Simulation summary

When tetragonal PbTiO3 (P4mm) (+2.4% biaxial strain in the (001) plane) is calculated with DFT (PBEsol) (remark: doubtful; without LO-TO splitting), the ω_max(Γ) is 603 1/cm. In experiments on unstrained PbTiO3 (tetragonal perovskite, P4mm), the highest zone-centre phonon is 626.8 cm⁻¹ (ceramic, 300 K, unpolarised Raman).
When rammelsbergite (NiAs2) (Pnnm) (+3.6% uniaxial strain along [010], other dimensions held) is calculated with PET-OMat-S (machine-learned potential) (remark: without LO-TO splitting), the ω_max(Γ) is 258 1/cm.
We ran EAM (force field) on tetragonal PtCo3Fe4 (P4/mmm, No. 123) (remark: without LO-TO splitting) and found that its ω_max(Γ) is 322 1/cm.
When CsCl-type FeCo is calculated with EAM (force field) (remark: without LO-TO splitting), the ω_max(Γ) is 288 1/cm.
We ran revPBE on hexagonal MoP (P-6m2, No. 187) ((10-10) biaxial strain, ε = -3%) (remark: without LO-TO splitting) and found that its ω_max(Γ) is 421 1/cm. Experimentally, unstrained MoP (P-6m2) has a highest zone-centre phonon of 409 cm⁻¹ (single crystal, Raman at room temperature).
When hexagonal TaSb (P6_3/mmc, No. 194) is calculated with PET-OMat-S (machine-learned potential) (remark: without LO-TO splitting), the ω_max(Γ) is 169 1/cm.
When R-phase FeBiO3 (P = 10 GPa) is calculated with DFT (r2SCAN) (remark: without LO-TO splitting), the ω_max(Γ) is 677 1/cm. Measurements on FeBiO3 (R3c) at ambient pressure find a highest zone-centre phonon of 598.84 cm⁻¹ (E mode, highest Raman-active mode).
We ran PET-MAD-S 1.6 (machine-learned potential) on Li4CuInSn2 (R-3m) (remark: without LO-TO splitting) and found that its ω_max(Γ) is 387 1/cm.
We ran MACE-MPA-0 (machine-learned potential) on rock-salt BiLu (Fm-3m, No. 225) (remark: without LO-TO splitting) and found that its ω_max(Γ) is 112 1/cm.
We ran rev-vdW-DF2 on an ultrathin sheet of Sb2Se2Te (remark: without LO-TO splitting) and found that its ω_max(Γ) is 191 1/cm.
We ran DFT (r2SCAN) on rhombohedral Al4GaP4As (R3m, No. 160) (P = 2 GPa) (remark: without LO-TO splitting) and found that its ω_max(Γ) is 488 1/cm.
We ran MACE-MPA-0 (machine-learned potential) on cubic NbFeBa2O6 (Fm-3m, No. 225) (remark: without LO-TO splitting) and found that its ω_max(Γ) is 728 1/cm.
We ran DFT (PBEsol) on CuAu-ordered GaP0.5As0.5 (remark: without LO-TO splitting) and found that its ω_max(Γ) is 344 1/cm.
When tetragonal Hf2CaSrO6 (P4/mmm, No. 123) is calculated with DFT (PBEsol) (remark: without LO-TO splitting), the ω_max(Γ) is 821 1/cm.
When tetragonal BiY2O2 (I4/mmm, No. 139) (biaxially strained by +1.5% in the (001) plane, cell otherwise fixed) is calculated with DFT (PBEsol) (remark: without LO-TO splitting), the ω_max(Γ) is 513 1/cm.
We ran DFT (PBE) on CsCl-type TlCa (Pm-3m, No. 221) (remark: without LO-TO splitting) and found that its ω_max(Γ) is 123 1/cm.